lead tin mercury sulfide (Pb2Sn2HgS5) (Cm, no. 8) by HSE → enthalpy of formation -0.41 eV per atom
TiZrCu2 (P4mm) by DFT-LDA → enthalpy of formation -0.13 eV per atom
lithium magnesium cadmium antimonide (Li2MgCdSb2) (P-4m2, no. 115) by r²SCAN → enthalpy of formation -0.59 eV per atom
CsZn2BO3Cl2 (R32), -1% biaxial strain in the (0001) plane by SevenNet-0 (machine-learned potential) → average volume per atom 23.8 Å³/atom
NiAs-type SnIr (P6_3/mmc, no. 194), at 1.5 GPa by r²SCAN → average volume per atom 19.3 Å³/atom [experiment: SnIr (P63/mmc) at ambient pressure: volume = 19.05 Å³/atom (diffraction)]
zinc tin phosphide (ZnSnP2) (P-4m2, no. 115) by HSEsol → calculated min. direct gap 1.306 eV [experiment: ZnSnP2 (I-42d): band gap = 1.66 eV (298 K, direct)]
Hf2S2SeTe (P3m1, no. 156) by rVV10 → density of electronic states g(E) within roughly 0.2 eV on either side of the Fermi level 0.255 states/eV per atom, GH 21.27 GPa, VRH Young's modulus 52.79 GPa, second-order elastic constant C11 101.3 GPa, second-order elastic constant C12 18.85 GPa, second-order elastic constant C13 12.34 GPa
HfZrCrMo3 (R3m) by PET-OMat-S (machine-learned potential) → transverse acoustic velocity vT in polycrystalline form 2.447 km s⁻¹, Debye temperature from elastic constants 316.3 K
Cd3Zn3SeTe5 (P3m1, no. 156) by HSE → calculated min. direct gap 1.161 eV
Sn3Ge2Si (P3m1) by PET-OMat-S (machine-learned potential) → lowest zone-centre optic mode frequency (negative when imaginary) 37.84 1/cm, lattice thermal conductivity (κxx + κyy + κzz)/3 at 300 K 25.41 W m-1 K-1, lattice thermal conductivity perpendicular to the c axis at 300 K 26.43 W m-1 K-1, c-axis lattice thermal conductivity at 300 K 23.38 W m-1 K-1, orientation-averaged phonon thermal conductivity at 300 K for isotopically pure material 27.86 W m-1 K-1
ordered AlP0.5As0.5 (C2/m, no. 12) by TM (remark: doubtful) → harmonic mean of the directional hole effective masses 0.309 m_0
lanthanum cadmium copper silicide (La2CdCuSi2) (P-6m2, no. 187) by DFT-LDA → density of electronic states g(E) within roughly 0.2 eV on either side of the Fermi level 0.833 states/eV per atom
In5P3AsSb (Cm), +1.5% biaxial strain in the (001) plane by GGA-PBEsol → elastic strain energy 3.541 meV/atom, mean in-plane stress (negative in compression) 1.354 GPa
ordered SnS0.5Se0.5 (I4_1/amd, no. 141) by optB88-vdW (remark: without LO-TO splitting) → maximum zone-center phonon frequency (no LO-TO splitting) 156 1/cm
TaAu3S3Te (R3m, no. 160) by PET-MAD-S 1.6 (machine-learned potential) → enthalpy of formation -0.40 eV per atom
B2NP (I-42d, no. 122) by PET-MAD-S 1.6 (machine-learned potential) → average volume per atom 8.6 Å³/atom
ZrTiC2 (P4/mmm) by GGA-PBEsol → average volume per atom 11.4 Å³/atom
HfCr2SiC4 (P3m1) by r²SCAN → unit cell dimension a 3.261 angstrom, unit-cell parameter c 9.996 angstrom, density ρ 6.468 g cm⁻³, ⟨dNN⟩ 1.928 angstrom
MoAgPt intermetallic (I4mm, no. 107) by r²SCAN (remark: doubtful) → intraband plasma frequency ωp (E ∥ c) 4.611 eV
zinc blende CdSe by SOGGA → average volume per atom 27.9 Å³/atom [experiment: CdSe (P63mc): volume = 28.05 Å³/atom (diffraction)]
BeHg3Te4 (I-42m) by LAK → calculated min. direct gap 0.403 eV
In4GaP5 (R3m) by TM → average volume per atom 24.3 Å³/atom
CdAg intermetallic (R-3m, no. 166) by r2SCAN+D3(BJ)-ATM+SOC (remark: doubtful) → average band velocity magnitude at EF 13.50 10⁵ m/s
Lu2OSeF2 (R-3m) by mBJ → calculated energy band gap 4.42 eV
EuFeCoP2 (I-4m2) by r²SCAN → average volume per atom 15.4 Å³/atom
MgTe (R3m) by optB86b-vdW → calculated energy band gap 2.43 eV [experiment: MgTe (F-43m): band gap = 3.5 eV (quoted in the Experimental column of Table 1)]
Hf3SSe5 (P3m1), at 2 GPa by rVV10 → average volume per atom 24.0 Å³/atom
Pd4SO3 (I-42m) by PET-OMAD-S (machine-learned potential) → average volume per atom 13.6 Å³/atom
Zn3V2O8 (P-1) by vdW-DF-cx (remark: doubtful: it includes the strain energy of another functional's geometry) → enthalpy of formation -2.11 eV per atom
SrTiNiAs2 (I-4m2) by r2SCAN-L → enthalpy of formation -0.95 eV per atom
V3S2 (I4/mmm) by r2SCAN+D3(BJ) → second-order elastic constant C33 67.96 GPa, second-order elastic constant C44 29.58 GPa, Hill-averaged Poisson ratio 0.202
SrZr2Pt2 intermetallic (I4/mmm, no. 139) by GGA-PBEsol → second-order elastic constant C33 138.4 GPa, second-order elastic constant C44 34.25 GPa, direction-averaged Drude plasma frequency 3.488 eV, ħω_p,ab 3.714 eV, intraband plasma frequency ωp (E ∥ c) 2.985 eV, bulk resistivity × MFP, directional mean 18.65 10⁻¹⁶ Ω m²